HfPd3 [R-3m] by TM (remark: doubtful: it includes the strain energy of another functional's geometry) -> ΔEf -0.85 eV per atom; vs measured: HfPd3 (P63/mmc): formation enthalpy -354 kJ/mol (powder, direct synthesis calorimetry)
WNi4 [I4/m, tetragonal], Mo on the W site (Mo_{W}), 25% Mo-doped by LAK -> DOS within ~0.4 eV of EF 0.966 states/eV per atom
Sn3P4 [R-3m] by MS-B86bl -> DOS within ~0.4 eV of EF 0.234 states/eV per atom
AgCr4AlS8 [F-43m, cubic], neutral native Ag interstitial (Ag_{i}), 28-atom cell, μi = μi(pure element) by SCAN+rVV10 (remark: not the ground state; doubtful: it includes the strain energy of another functional's geometry) -> formation energy 2.55 eV
In7GaSe8, neutral Se-on-In antisite (site 1 of 3) in a sheet, 32-atom cell, from the pure elements by r2SCAN meta-GGA -> formation energy 2.48 eV
tungsten diselenide (WSe2), 2D form by r2SCAN meta-GGA -> electron affinity χ 3.68 eV
Mg2RhSi [P63/mmc, hexagonal], (10-10) face, thickness t = 10.8 Å by HSE03 -> vacuum work function 3.63 eV
CaNi4O8 [R-3m, rhombohedral] by N12-SX -> calculated HOMO-LUMO gap 1.289 eV, maximum site-projected spin moment 1.664 μ_B
Ca2Pd3Si [R-3m, rhombohedral] by r2SCAN meta-GGA -> a 5.602 angstrom, c lattice constant 12.04 angstrom
Ca5Pd4Ag [P4/mmm, tetragonal], (101) face, thickness t = 10.3 Å by r2SCAN meta-GGA -> ⟨dNN⟩ 2.903 angstrom, slab thickness between the outermost nuclei 9.733 angstrom, smallest interatomic separation 2.793 angstrom
Al7P4As3 [P1, triclinic], neutral P vacancy (V_{P}) (site 2 of 2), 28 atoms per supercell by SCAN+rVV10 -> net magnetic moment of the simulation cell (spin only) 1 μ_B, maximum site-projected spin moment 0.048 μ_B
Ti6AlAs2 [P31m], neutral As vacancy, 27-atom cell by HSE06 hybrid DFT -> DOS within ~0.4 eV of EF 0.522 states/eV per atom